First-principles data

We ran PBEsol on Cd2SSe (space group R-3m) (+1.6% biaxial strain in the (0001) plane) (remark: doubtful: the average over energy may be far from the value at the Fermi level itself, and can even change the other way) and found that its N(E) within ~0.2 eV of EF is 0.130 states/eV per atom.
We ran RPBE on PdPtCo2O4 (space group C2/m) and found that its N(E) within ~0.2 eV of EF is 0.168 states/eV per atom.
We ran PBEsol on AgCuO (space group Cmme) (+1% uniaxial strain along [001]) and found that its elastic strain energy is -0.007 meV atom⁻¹ and its tension-positive uniaxial stress is 0.079 GPa.
When SnAg2Cd (space group Fm-3m) (at 12 GPa) is calculated with PET-MAD-S 1.6 (machine-learned potential), the average volume per atom is 17.7 Å³ per atom.
We ran HSE06@PBE on SnSi5Ge6 (space group C2) (+3% uniaxial strain along [010], other dimensions held) and found that its theoretical minimum direct band gap is 0.964 eV.
When RbPb2I5 (space group I4/mcm) is calculated with PBE+D3(BJ) (remark: without LO-TO splitting), the maximum zone-center phonon frequency (no LO-TO splitting) is 111 cm⁻¹.
We ran PBEsol on YAg2 (space group P6/mmm) and found that its average volume per atom is 21.0 Å³ per atom.
We ran PBE+D3(BJ) on Bi2Te3 (space group R-3m) and found that its average volume per atom is 33.6 Å³ per atom. In the lab, it shows a volume of 33.95 Å³/atom (diffraction).
We ran LDA on hcp Ir (space group P63/mmc) (at 20 GPa) and found that its lowest zone-centre optic mode frequency (negative when imaginary) is 140.4 cm⁻¹.
We ran HSE06@PBE on CdZn5S6 (space group P3m1) and found that its theoretical band gap is 2.53 eV.
When Si5Ge3 (space group P-43m) (-0.75% uniaxial strain along [110]) is calculated with PBEsol, the lowest zone-centre optic mode frequency (negative when imaginary) is 91.63 cm⁻¹.
We ran SevenNet-0 (machine-learned potential) on Li16Ta2N8O (space group R-3) and found that its average volume per atom is 9.8 Å³ per atom.
We ran PBE on InGaAl2Sb4 (space group P-42m) and found that its ρ is 4.760 g cm⁻³, its mean nearest-neighbour distance is 2.725 angstrom, its cell parameter a is 6.330 angstrom, its cell length c is 6.317 angstrom and its average Sb-site bond length (4 nearest neighbors) is 2.740 angstrom.
When InAl2P3 (space group P3m1) (on the lattice of InAl2As3) is calculated with HSE06@PBE, the theoretical minimum direct band gap is 1.983 eV.
When AgIn (space group P-6m2) (+2% biaxial strain in the (11-20) plane, other dimensions held) is calculated with PBEsol (remark: doubtful), the elastic strain energy is 7.931 meV atom⁻¹.
We ran LDA on TaWCN (space group Pmm2) (remark: doubtful: it includes the strain energy of another functional's geometry) and found that its E_f is -0.77 eV/atom.
When ZrTiI8 (space group C2) (-0.5% biaxial strain in the (100) plane) is calculated with SevenNet-l3i5+D3(BJ) (machine-learned potential), the average volume per atom is 37.2 Å³ per atom.
When Al2NP (space group P-6m2) is calculated with LDA, the average volume per atom is 15.8 Å³ per atom.
When In3PAsSb (space group Cm) (-2.4% biaxial strain in the (001) plane) is calculated with PBEsol, the elastic strain energy is 9.238 meV atom⁻¹ and the mean in-plane stress σ∥ (positive = tensile) is -2.107 GPa.
When calcite-type ferric borate is calculated with PBE, the E_f is -1.79 eV/atom.
When FePtNi2 (space group Pmm2) is calculated with vdW-DF, the average volume per atom is 13.1 Å³ per atom.
When TaSbO5 (space group Pm) (+2.4% uniaxial strain along [010]) is calculated with HSE06@PBE, the theoretical minimum direct band gap is 2.860 eV.
When GaAl2Sb3 (space group P3m1) (-2.4% uniaxial strain along [0001]) is calculated with PBE, the elastic strain energy is 4.941 meV atom⁻¹ and the tension-positive uniaxial stress is -2.147 GPa.
We ran PBE on Cu2ZnZrSe4 (space group I-42m) (remark: without LO-TO splitting) and found that its maximum zone-center phonon frequency (no LO-TO splitting) is 254 cm⁻¹.